* Hf2WTi2C5 (#160), +1.5% uniaxial strain along [1-100]: DFT (PBE) volume per atom 11.2 A^3/atom
* Ga4Al4N5P3 (Pm): MACE-MPA-0 (machine-learned potential) volume per atom 14.2 A^3/atom
* ordered In0.75Ga0.25Se (#156), +2% biaxial strain in the (0001) plane: PET-OMAD-S+D3(BJ) (machine-learned potential) volume per atom 27.0 A^3/atom
* Pt5TlSi (#123), +1.5% biaxial strain in the (001) plane: DFT (PBEsol) volume per atom 16.2 A^3/atom
* ε-FeSi (P213): MACE-MPA-0 (machine-learned potential) volume per atom 10.7 A^3/atom
* LiSrLaHf3O9 (#156): MACE-MPA-0 (machine-learned potential) volume per atom 14.1 A^3/atom
* Bi2Sr2CaCu2O8 (I4/mmm), at 3 GPa: PBE+D3(BJ) volume per atom 13.9 A^3/atom
* ScAu2 (I4/mmm): PW91 volume per atom 18.4 A^3/atom
* TaPBr (#187): PBE+D3(BJ) volume per atom 19.2 A^3/atom
* LaScB2O6 (R-3), +0.75% uniaxial strain along [11-20]: MACE-MPA-0 (machine-learned potential) volume per atom 12.1 A^3/atom
* ScInSi2O7 (C2/m): SevenNet-0 (machine-learned potential) volume per atom 12.1 A^3/atom
* 1T-PdTe2: optB88-vdW volume per atom 25.9 A^3/atom; vs experiment: volume = 23.90 Å³/atom (113 K, diffraction)
* GaN (#187): DFT-LDA (remark: doubtful: it relaxed to a cell whose proportions differ from the given one's by over 8%) volume per atom 12.6 A^3/atom; vs experiment: GaN (P63mc): volume = 11.52 Å³/atom (diffraction)
* Mg8SnSiGe2 (I4/mmm): PET-OMat-S (machine-learned potential) volume per atom 22.9 A^3/atom
* LuLaIr6B4 (#191): PET-OMat-S (machine-learned potential) volume per atom 13.7 A^3/atom
* cubic perovskite PbSnO3 (#221), at 3 GPa: DFT (PBEsol) volume per atom 13.3 A^3/atom; vs experiment: PbSnO3 (Fd-3m) at ambient pressure: volume = 15.39 Å³/atom (diffraction)
* Ti2PdZn (#123): DFT (PBE) volume per atom 15.8 A^3/atom
* LiNO3 (#167): DFT (PBEsol) volume per atom 9.4 A^3/atom
* pre-perovskite PbTiO3, +1.5% biaxial strain in the (001) plane: PET-MAD-S 1.6 (machine-learned potential) volume per atom 15.0 A^3/atom; vs experiment: unstrained PbTiO3 (I4/m): volume = 14.65 Å³/atom (293 K, diffraction)
* ordered ZnS0.75Se0.25 (#156): MACE-MPA-0 (machine-learned potential) volume per atom 21.1 A^3/atom
* Hf2NbTi2C5 (#44), +1% biaxial strain in the (001) plane: DFT (PBEsol) volume per atom 11.2 A^3/atom
* MgO (#194): PET-OMat-S (machine-learned potential) (remark: doubtful: it relaxed to a cell whose proportions differ from the given one's by over 8%) volume per atom 20.1 A^3/atom; vs experiment: MgO (Fm-3m): volume = 9.34 Å³/atom (diffraction)
* Sc2InAlO6 (R3), at 2 GPa: WC volume per atom 11.0 A^3/atom
* CuAlAsI (R3m): PBE+D3 volume per atom 23.7 A^3/atom